The (010) surface plane of BaITe (Immm, No. 71) (6.5 Å thick layer) was studied in EV93, where its E_vac − E_CBM equals 2.73 eV.
A (100)-oriented film of I₅In₄Rb (roughly 11 Å in thickness, a {310} face of the cubic parent, outermost indium substituted with gold) was studied in LDA, where its E_vac − E_CBM equals 3.50 eV.
Within MS0, a sheet of GeI2 (P63mc) (2 layers) is found to have an E_vac − E_CBM of 3.62 eV.
A free-standing 2D crystal of Ge₄SSe₃ (Cmc2₁, No. 36) (2-layer) was studied in rev-vdW-DF2 (remark: doubtful), where its E_vac − E_CBM equals 3.76 eV.
The (10-11) surface of BaZn2Bi2 (P-3m1) (10.8 Å film) was studied in r2SCAN, where its E_vac − E_CBM equals 3.45 eV.
Within HSEsol, the (001) surface plane of CaO₂ (Immm, No. 71) (13.7 Å thick layer) is found to have an E_vac − E_CBM of 0.96 eV.
The (11-20) surface of InAl3As4 (P3m1) (6.1 Å film) was studied in r2SCAN, where its E_vac − E_CBM equals 4.33 eV.
Within r2SCAN, the (100) surface of Na4LiI5 (Immm) (4.4 Å film) is found to have an E_vac − E_CBM of 1.87 eV.
Within PBEsol, the (010) surface plane of CdHg₂Se₅Zn₂ (Imm2, No. 44) (8.3 Å thick layer) is found to have an E_vac − E_CBM of 4.51 eV.
Within LDA, the (110) surface plane of Cl₆Cs₂MnTl (Fm3̄m, No. 225) (7.5 Å thick layer) is found to have an E_vac − E_CBM of 5.44 eV.
The (010) surface plane of Cd₃Se₃TeZn (Cm, No. 8) (10.7 Å thick layer) was studied in LDA, where its E_vac − E_CBM equals 4.40 eV.
Within HSE06, a (010)-oriented film of O₆SrTa₂ (with a thickness of about 8 Å, orientation given in the ordered crystal's own axes) is found to have an E_vac − E_CBM of 2.17 eV.
Within HSE12s, the (010) surface plane of double perovskite O₆SbScSr₂ (P2₁/c, No. 14) (8.5 Å thick layer) is found to have an E_vac − E_CBM of 3.12 eV.
Within r2SCAN+D4, the (010) surface plane of Cd₄HgS₃Te₂ (Cm, No. 8) (8.6 Å thick layer) is found to have an E_vac − E_CBM of 4.03 eV.
Within HSEsol, a free-standing 2D crystal of GeS (P3m1, No. 156) (1 ML) (remark: doubtful) is found to have an E_vac − E_CBM of 3.94 eV. Experimentally, GeS (Pnma) has an electron affinity of 4.11 eV (photoemission ionisation energy minus band gap).
The (100) surface of AgCuIn2Te4 (I-42m) (15.8 Å film) was studied in LDA, where its E_vac − E_CBM equals 4.99 eV.
Within r2SCAN, the (100) surface plane of AgS₂Sb (P4mm, No. 99) (11.0 Å thick layer) is found to have an E_vac − E_CBM of 4.01 eV.
Within HSE12s, the (100) surface plane of AsNSr₂Zn (P2₁/m, No. 11) (19.5 Å thick layer) is found to have an E_vac − E_CBM of 1.51 eV.
The (010) surface plane of BiCaO₃ (P2₁/c, No. 14) (12.0 Å thick layer) was studied in HISS, where its E_vac − E_CBM equals 2.98 eV.
Within HSE06, the (112̄0) surface plane of BaCuSb (P6₃/mmc, No. 194) (4.5 Å thick layer) is found to have an E_vac − E_CBM of 2.15 eV.
The (010) surface of GaAlPSb (Cm) (4.1 Å film) was studied in HISS, where its E_vac − E_CBM equals 3.54 eV.
The (11-20) surface of KAcSeTe (R3m) (4.6 Å film) was studied in r2SCAN, where its E_vac − E_CBM equals 2.05 eV.
Within LAK, the (100) surface plane of Ga₂In₃P₅ (I4̄m2, No. 119) (8.0 Å thick layer) is found to have an E_vac − E_CBM of 3.84 eV.
The (001) surface plane of F₆Pb₂Sr (Immm, No. 71) (18.6 Å thick layer) was studied in sX-LDA, where its E_vac − E_CBM equals 2.06 eV.